Simulation summary

SnAl$_{4}$SiS$_{2}$ in I$\bar{4}$ by PBEsol => single-crystal elastic constant C13 47.43 GPa, single-crystal elastic constant C33 90.07 GPa, single-crystal elastic constant C44 37.44 GPa, Poisson's ratio (Voigt–Reuss–Hill average) 0.298, v$_{L}$ (polycrystal) 5.887 km/s, transverse elastic wave velocity in the polycrystal 3.155 km/s
In$_{2}$Te$_{3}$ in I4$_{1}$md by WC => V/N 40.5 Å3/atom; vs measured: In2Te3 (F-43m): volume 35.18 Å³/atom (diffraction)